{"formula": "BaAgBiS3", "sg": "P21/m", "xc": "HSE06", "theoretical band-gap energy [eV]": 1.8}
{"formula": "Mg3In2SnO8", "sg": "Cm", "case": "neutral O vacancy (site 6 of 8), 28-atom cell", "xc": "B3PW91", "theoretical largest energy gap near the Fermi level [eV]": 2.640, "theoretical energy separation between the highest filled and lowest empty states [eV]": 2.640}
{"formula": "monoclinic La6AuAg", "sg": "No. 12", "case": "Pt_Ag center, substitution level 1/4", "xc": "HSE06", "mean density of states in a window of roughly ±0.4 eV centred on EF [states/eV per atom]": 1.103}
{"formula": "cubic magnesium sulfate", "sg": "No. 216", "xc": "HSE06+BSE", "electron–hole binding energy of the lowest direct excitonic state [eV]": 1.978, "589 nm reflectivity [%]": 3.199, "refractive index at 589 nm": 1.436, "experiment": "MgSO4 (phase not stated): refractive index = 1.56 (293 K)"}
{"formula": "BaZrO3", "sg": "R-3c", "case": "(10-10) surface, 5.1 Å film", "xc": "PBEsol", "theoretical min. direct gap [eV]": 3.128, "experiment": "bulk BaZrO3 (cubic perovskite, Pm-3m): smallest direct gap = 4.86 eV (UV-visible transmittance)"}
{"formula": "bcc tantalum", "xc": "PBEsol", "Hill-averaged Poisson ratio": 0.358, "speed of sound (longitudinal, polycrystalline) [km/s]": 4.137, "isotropic aggregate VS [km/s]": 1.943, "Debye temperature from elastic wave velocities [K]": 249.9, "experiment": "Poisson's ratio = 0.342 (bcc), longitudinal speed of sound = 4.19 km/s (polycrystal, ambient reference value in a shock-compression study), transverse speed of sound = 2036 m/s, or 2.036 km/s (293 K), Debye temperature = 240 K (calorimetric, limit at 0 K)"}
{"formula": "ScAl4N5", "sg": "Cm", "case": "neutral Sc-on-Al antisite (site 3 of 4), 50-atom cell, from the pure elements", "xc": "HSE06", "remark": "doubtful: it includes the strain energy of another functional's geometry", "ΔEf [eV]": -0.1}
{"formula": "tetragonal ZrAuAl2", "sg": "No. 123", "case": "Hg_Al center, substitution level 1/16", "xc": "r2SCAN+SOC", "remark": "doubtful", "substitution energy E_sub [eV]": 0.9}